Calculated properties

WC predicts that Li₂MgCl₄ (Cmmm) has a V/N of 19.4 A^3/atom.

r2SCAN gives chalcopyrite Ga₀.₅Al₀.₅N a V/N of 10.9 A^3/atom.

HSE06 gives SrH₂CdO₂Cl₂ (P3m1) a V/N of 16.9 A^3/atom.

PBEsol gives TiGe₃C₄ (R3m) a V/N of 12.2 A^3/atom.

PBEsol gives HfVN₂ (P-6) a V/N of 10.1 A^3/atom.

r2SCAN+D3(BJ) gives LuScO₂BrCl (Pmm2) a V/N of 20.4 A^3/atom.

PBEsol predicts that ceria (CeO₂) (+0.8% uniaxial strain along [110]) has a V/N of 13.1 A^3/atom. Measurements on unstrained CeO2 (Fm-3m) find a volume of 13.18 Å³/atom (298 K, diffraction).

PBEsol gives NaClF₂ (P6₃/mmc) a V/N of 17.0 A^3/atom.

HSE03 predicts that Sr₂Mg₂Zn₂Si₃Ge (C2) has a V/N of 21.2 A^3/atom.

MS2 gives NbSe (P-6m2) a V/N of 17.5 A^3/atom.

PBEsol gives Ba₄BiTe₂I (I4/mmm) a V/N of 42.8 A^3/atom.

CHGNet 0.3.0 (machine-learned potential) gives ZnO (I4cm) (-4.5% biaxial strain in the (110) plane) a V/N of 13.2 A^3/atom. In the lab, unstrained ZnO (P63mc) shows a volume of 11.80 Å³/atom (diffraction).

HISS predicts that YGa₂AlN₄ (Pmm2) has a V/N of 12.3 A^3/atom.

HSEsol predicts that PbGeP₂ (I-42d) has a V/N of 22.9 A^3/atom.

r2SCAN gives D022 NbAl₃ a V/N of 15.8 A^3/atom.

r2SCAN gives Ge₅Sn (I-4m2) a V/N of 24.8 A^3/atom.

r2SCAN gives MgInNO (Pmc21) a V/N of 13.9 A^3/atom.

PET-OMAD-S (machine-learned potential) gives CdInPS (R3m) (-2.4% uniaxial strain along [0001]) a V/N of 24.8 A^3/atom.

SevenNet-0 (machine-learned potential) gives SrCaMgGa (F-43m) a V/N of 29.8 A^3/atom.

PBEsol gives LiInS₂ (I4/mcm) a V/N of 19.9 A^3/atom. In experiments on LiInS2 (Pna21), the volume is 22.43 Å³/atom (diffraction).

r2SCAN gives TaPt₈ (I4/mmm) (+1.6% uniaxial strain along [100]) a V/N of 15.5 A^3/atom.

MS2 gives B1 CdO (-1.5% biaxial strain in the (110) plane) a V/N of 12.8 A^3/atom. As measured, unstrained CdO (Fm-3m) has a volume of 12.95 Å³/atom (diffraction).

HSE06+D3 predicts that SiBiSe₃ (P-31m) has a V/N of 28.0 A^3/atom.

HSE06 predicts that HfCuIn (P6₃mc) has a V/N of 18.8 A^3/atom.